Computed values

According to DFT (PBEsol), InScAlN₃ (indium scandium aluminum nitride) [P2₁, monoclinic] (remark: without LO-TO splitting) has a highest-frequency Γ mode without LO–TO splitting of 681 1/cm.
According to r2SCAN meta-GGA, Ru₂CoPdSi₈ (ruthenium cobalt palladium silicide) [P4mm, tetragonal] has a DOS within ~0.4 eV of EF of 0.406 states/eV per atom.
In the lab, Rb2WCl6 (Fm-3m) shows a volume of 27.42 Å³/atom (293 K, diffraction). According to r2SCAN meta-GGA, Rb₂WCl₆ (rubidium tungsten chloride) [Fm3̄m, cubic] has a mean atomic volume of 27.6 A^3/atom.
At the PET-OMat-S (machine-learned potential) level, α-Ta2C [P-3m1] (-2% biaxial strain in the (0001) plane) shows a ΔE vs. the undeformed cell of 17.04 meV atom⁻¹ and a direction-averaged in-plane stress σip (positive for tension) of -10.22 GPa.
At the DFT-LDA level, BaPbFeBiO6 [F-43m] (no spin) (remark: doubtful: it includes the strain energy of another functional's geometry) shows a total energy with respect to the ferromagnetically initialised solution of 1152 meV per Fe atom.
As measured, unstrained HfO2 (P21/c) has a volume of 11.53 Å³/atom (diffraction). At the RPBE level, HfO2 [Pca21] (-1.2% biaxial strain in the (001) plane) shows a mean atomic volume of 11.3 A^3/atom.
According to PET-OMat-S+D3(BJ) (machine-learned potential), W₂Se₃Te [P3m1, trigonal] (biaxially strained by +2% in the (0001) plane) has a mean atomic volume of 21.7 A^3/atom.
At the LDA (VWN) level, K2ClBr [R-3m] (+1.6% biaxial strain in the (0001) plane) shows a theoretical energy gap of 4.06 eV.
According to DFT-LDA, a 2D sheet of GST-124 (remark: doubtful) has a CBM depth below vacuum of 5.03 eV.
At the SevenNet-l3i5+D3(BJ) (machine-learned potential) level, ScInGa₂O₆ (scandium indium gallium oxide) [R3, rhombohedral] shows a minimum optical phonon frequency ω_min at the Γ point (imaginary modes negative) of 144.8 1/cm.
According to DFT-LDA, PbSi5C5Sn [P3m1] (+1.6% biaxial strain in the (0001) plane) has a DOS within ~0.4 eV of EF of 0.142 states/eV per atom.
At the DFT (PBE) level, Mg₃SnO₄ (magnesium tin oxide) [Pm3̄m, cubic] shows a mean atomic volume of 12.0 A^3/atom.
At the SCAN level, Sn₂Ge₃Si₃ [R3m, rhombohedral] shows a ΔHf of 0.13 eV atom⁻¹.
At the SevenNet-l3i5 (machine-learned potential) level, InGa₂AlO₆ (indium gallium aluminum oxide) [Cm, monoclinic] (biaxially strained by -0.75% in the (010) plane) shows a ΔE vs. the undeformed cell of 1.210 meV atom⁻¹ and a direction-averaged in-plane stress σip (positive for tension) of -2.244 GPa.
At the DFT (PBEsol) level, CaSnPbCl₆ (calcium tin lead chloride) [P312, trigonal] (+2.4% (0001) biaxial strain, out-of-plane dimension fixed) shows a mean nearest-neighbor separation of 2.813 Å, a minimum first-shell coordination distance d_min of Ca of 2.793 Å and a maximum distance from Ca to its first-shell neighbors of 2.793 Å.
At the DFT-LDA level, a 2D sheet of GeSc₂Se₂Te₂ (remark: doubtful) shows a work function Φ of 5.69 eV.